Computed values

orthorhombic tantalum cobalt telluride (Ta3CoTe) (Pmmn, #59)
functional: r2SCAN+rVV10
mean atomic volume: 19.4 Å³/atom

LiCd2InSe4 (Cm)
functional: HSEsol
mean atomic volume: 26.8 Å³/atom

NiRuO2(OH)2 (Fdd2)
functional: r2SCAN+U
mean atomic volume: 8.2 Å³/atom

InI3 (Pmmn)
functional: r2SCAN+rVV10
mean atomic volume: 43.2 Å³/atom

rhombohedral Ag3PS3 (R3, #146)
functional: r2SCANh
mean atomic volume: 20.9 Å³/atom

C14 WBe2 (P63/mmc, #194), NM calculation
functional: r²SCAN
mean atomic volume: 10.4 Å³/atom

rhombohedral rubidium lutetium oxide (RbLuO2) (R-3m, #166)
functional: r2SCAN+rVV10
mean atomic volume: 16.1 Å³/atom
observed: volume = 15.98 Å³/atom (diffraction)

Li4BaP2 (R-3m)
functional: r²SCAN
mean atomic volume: 19.2 Å³/atom